Simulation summary

| Compound | Space group | Case | Theory | Remark | Result | experiment |
|---|---|---|---|---|---|---|
| L21 ScAu2Al | - | - | r²SCAN | - | modulus of rigidity (G) 23 GPa; Young's modulus 66 GPa | - |
| chalcopyrite zinc tin phosphide(1 1 0) | - | - | the study of adsorption in HSE06 (starting from r²SCAN+rVV10's structures) | - | Ead of O using HSE06 0.76 eV; Ead of S using HSE06 0.05 eV; ΔΔE_ads(O − S) from HSE06 hybrid DFT 0.71 eV | - |
| Nb2V2C3 | C2/m | dilute Ru solute | r²SCAN | - | ruthenium heat of solution 1.21 eV; E_sol(Ru) at the solubility limit 1.68 eV; volume change per Ru solute atom 1.0 Å3 | - |
| Ag2CdSiTe4 | I-42m | - | the study of doping limits (r²SCAN+rVV10, against HSE06's band edges) | - | n-type dopability limit below the conduction-band minimum (CBM) 0.66 eV; Fermi-level limit for hole doping, measured upward from the top of the valence band 0.08 eV; minimum of the electron and hole doping limits 0.08 eV | - |
| PrAuZn | Pnma | - | r²SCAN+rVV10 | - | calculated density 10.27 g/cm³; E_compound − E_competing phases -25 meV atom⁻¹; density of states at the Fermi level 0.53 per eV per atom | - |
| Fe6Ga(10-10) | R-3m | - | r²SCAN | - | work function φ 4.09 eV | - |
| Y2Zn17 | R-3m | - | r²SCAN | - | ΔHf -0.28 eV atom⁻¹ | formation enthalpy = -533 kJ/mol, or -0.291 eV/atom (298 K, Zn vapour pressure) |
| Ca3Pd2Pb2 | Pbcm | - | r²SCAN | - | bulk modulus B0 52 GPa | - |
| stannite-type CZGS | - | - | the study of doping limits (r²SCAN+rVV10, against HSE06's band edges) | - | n-type dopability limit below the conduction-band minimum (CBM) 0.84 eV; Fermi-level limit for hole doping, measured upward from the top of the valence band 0.18 eV | - |
| W3Al2GeSi3 | C2 | - | r²SCAN | - | modulus of rigidity (G) 149 GPa; Young's modulus 361 GPa | - |
| Sc5SbAs2 | Pnma | no spin | r²SCAN+rVV10 | - | calculated density 4.91 g/cm³; energy of cohesion 4.84 eV atom⁻¹; density of states at the Fermi level 0.692 per eV per atom | - |
| Ag2HgSiS4 | I-42m | - | r²SCAN | - | donor level depth EC − ED (hydrogenic model) 18.0 meV; orbit radius of a donor electron in the hydrogenic model 31.3 Å; effective static dielectric constant seen by a point charge 13.0 | - |
| TlAgV2O6 | C2/c | - | HSE | - | net magnetic moment μ 0.00 Bohr magnetons per atom | - |
| YNi2Si(2 0 1) | Pnma | spin polarization neglected | r²SCAN | - | work function φ 3.70 eV | - |
| Ca4ZrN4 | P-1 | - | r²SCAN+rVV10 | - | average volume per atom 16.8 Å³/atom | - |
| LiBeN | P21/c | - | r²SCAN+rVV10 | - | bulk modulus B0 101 GPa | - |
| GaAlAsP | R3m | - | derived from a search for surface states (r²SCAN) | may differ on a face or cut of like energy | fraction of the bulk semilocal band gap retained at the surface 81 % | - |
| Ca8CrMo15O32 | C2/m | - | r²SCAN+U | - | average volume per atom 13.5 Å³/atom | - |
| Be2Sn2AsP3 | C2 | - | HSE | - | net magnetic moment μ 0.00 Bohr magnetons per atom | - |
| BaAu11Zn(1 1 0) | C2/m | - | r²SCAN | - | specific surface energy 0.75 J/m2 | - |
| Fe4Co5Ge | C2/m | - | r²SCAN | - | average volume per atom 11.6 Å³/atom | - |
| TaW | Fd-3m | interstitial N | r²SCAN | - | relaxation volume of one N interstitial 7.6 Å3; M_tot(host cell + one N atom) − M_tot(host cell) 0.00 μ_B | - |
| half-Heusler LiMgP(1 1 0) | F-43m | - | r²SCAN+rVV10 | - | specific surface energy 0.95 J/m2 | - |
| Sc3Ni6Zn2 | Im-3m | - | r²SCAN+rVV10 | - | calculated density 6.67 g/cm³; E_compound − E_competing phases -10 meV atom⁻¹; energy of cohesion 4.59 eV atom⁻¹; density of states at the Fermi level 0.47 per eV per atom | - |